Calculated properties

Calculations on ordered In<sub>0.5</sub>Al<sub>0.5</sub>P (No. 160) with DFT-r2SCAN yield a volume of 23.1 Å³/atom. Calculations on Si<sub>2</sub>GeC (No. 115) with DFT-PBEsol yield a volume of 15.0 Å³/atom. With rev-vdW-DF2, we obtain for VOCl (No. 59) a volume of 16.2 Å³/atom. Measurements on VOCl (Pmmn) find a volume of 16.44 Å³/atom (diffraction). With rev-vdW-DF2, we obtain for GeBiSbSe<sub>4</sub> (No. 160) a volume of 26.6 Å³/atom. With DFT-PBEsol, we obtain for AgAl (No. 166) a volume of 16.2 Å³/atom. With DFT-PBE, we obtain for Zr2CN (P4/mmm) a volume of 12.6 Å³/atom. Calculations on TiPtSi (No. 62) with CHGNet 0.3.0+D3(BJ) (machine-learned potential) yield a volume of 14.4 Å³/atom. With DFT-PBE, we obtain for TaVO5 (P21/m) a volume of 13.2 Å³/atom. In the lab, TaVO5 (Pnma) shows a volume of 16.19 Å³/atom (diffraction). With DFT-r2SCAN, we obtain for Sn<sub>2</sub>ZrGeSi<sub>4</sub>O<sub>16</sub> (No. 69) a volume of 9.8 Å³/atom. Calculations on ZrTiO4 (I-4m2) with DFT-PBEsol (remark: doubtful) yield a volume of 12.8 Å³/atom. Calculations on Mn (Fm-3m) with DFT-PBE (remark: doubtful) yield a volume of 10.8 Å³/atom. Measurements on Mn (I-43m) find a volume of 12.21 Å³/atom (298 K, diffraction). Calculations on CdZnMo<sub>2</sub>O<sub>8</sub> (No. 3) with PET-MAD-S 1.6 (machine-learned potential) yield a volume of 11.7 Å³/atom.